Computed values

Q: What does PBE give for Pb<sub>2</sub>TiSnO<sub>6</sub> (Amm2)?
A: The a is 3.994 angstrom, the cell length b is 7.990 angstrom, the unit-cell edge length c is 8.667 angstrom, the ρ<sub>calc</sub> is 8.129 g/cm3, the avg. NN distance r<sub>NN</sub> is 2.047 angstrom and the smallest first-neighbour distance of titanium is 1.772 angstrom.

Task: estimate the PBEsol result for ZrTiN<sub>2</sub> (P4/mmm).
Answer: a 3.122 angstrom, unit-cell edge length c 4.394 angstrom, ρ<sub>calc</sub> 6.477 g/cm3 and avg. NN distance r<sub>NN</sub> 2.197 angstrom

Q: What does PBE+U give for Ag<sub>3</sub>VO<sub>3</sub> (I-43m)?
A: The a is 10.57 angstrom.

Task: estimate the PBE+D3(BJ) result for NbWSSe<sub>3</sub> (P3m1).
Answer: a 3.312 angstrom, unit-cell edge length c 12.52 angstrom, ρ<sub>calc</sub> 7.622 g/cm3, avg. NN distance r<sub>NN</sub> 2.522 angstrom, smallest first-neighbour distance of niobium 2.573 angstrom and first-shell Nb bond distance (max.) 2.575 angstrom

Q: What does PBEsol give for Ni<sub>3</sub>Al<sub>4</sub> (C2/m) (uniaxial strain ε = -0.5% along [010])?
A: The a is 11.30 angstrom, the cell length b is 3.821 angstrom, the unit-cell edge length c is 4.761 angstrom, the ρ<sub>calc</sub> is 4.813 g/cm3, the avg. NN distance r<sub>NN</sub> is 2.391 angstrom and the smallest first-neighbour distance of aluminum is 2.375 angstrom.

Q: What does PBE give for Ga2AlPAs2 (Imm2) (+2.4% uniaxial strain along [001])?
A: The a is 3.977 angstrom, the cell length b is 11.93 angstrom, the unit-cell edge length c is 5.794 angstrom, the ρ<sub>calc</sub> is 4.195 g/cm3, the avg. NN distance r<sub>NN</sub> is 2.431 angstrom and the smallest first-neighbour distance of phosphorus is 2.402 angstrom.

Q: What does PBEsol give for TiPtSi<sub>2</sub> (P2<sub>1</sub>/m) (+1.5% isotropic strain within the (001) plane)?
A: The a is 5.632 angstrom, the cell length b is 3.755 angstrom, the unit-cell edge length c is 5.872 angstrom, the ρ<sub>calc</sub> is 8.002 g/cm3, the avg. NN distance r<sub>NN</sub> is 2.472 angstrom and the smallest first-neighbour distance of titanium is 2.538 angstrom.

Task: estimate the PBE result for GeSi<sub>3</sub> (P3m1).
Answer: a 3.895 angstrom, unit-cell edge length c 6.434 angstrom, ρ<sub>calc</sub> 3.082 g/cm3 and avg. NN distance r<sub>NN</sub> 2.385 angstrom

Q: What does PBEsol give for ScInB2O6 (R-3)?
A: The a is 4.813 angstrom, the unit-cell edge length c is 15.31 angstrom, the ρ<sub>calc</sub> is 4.499 g/cm3, the avg. NN distance r<sub>NN</sub> is 1.536 angstrom, the smallest first-neighbour distance of indium is 2.179 angstrom and the first-shell In bond distance (max.) is 2.179 angstrom.

Q: What does PBEsol give for BaNb<sub>3</sub>O<sub>6</sub> (R3m) (uniaxial strain ε = +0.5% along [0001])?
A: The a is 12.14 angstrom, the unit-cell edge length c is 2.868 angstrom, the ρ<sub>calc</sub> is 6.968 g/cm3, the avg. NN distance r<sub>NN</sub> is 2.118 angstrom, the smallest first-neighbour distance of niobium is 2.062 angstrom and the first-shell Nb bond distance (max.) is 2.193 angstrom.
As measured, unstrained BaNb3O6 (R3m) has a = 11.433, c = 3.495 Å (diffraction).

Task: estimate the PBE result for LiFeC2O6 (R32) (+0.75% uniaxial strain along [0001]).
Answer: a 4.630 angstrom, unit-cell edge length c 16.36 angstrom, ρ<sub>calc</sub> 2.998 g/cm3, avg. NN distance r<sub>NN</sub> 1.470 angstrom, smallest first-neighbour distance of carbon 1.296 angstrom and first-shell C bond distance (max.) 1.296 angstrom

Task: estimate the PBE+U result for BaSmNi<sub>2</sub>O<sub>5</sub> (P4/mmm).
Answer: a 3.929 angstrom and unit-cell edge length c 7.681 angstrom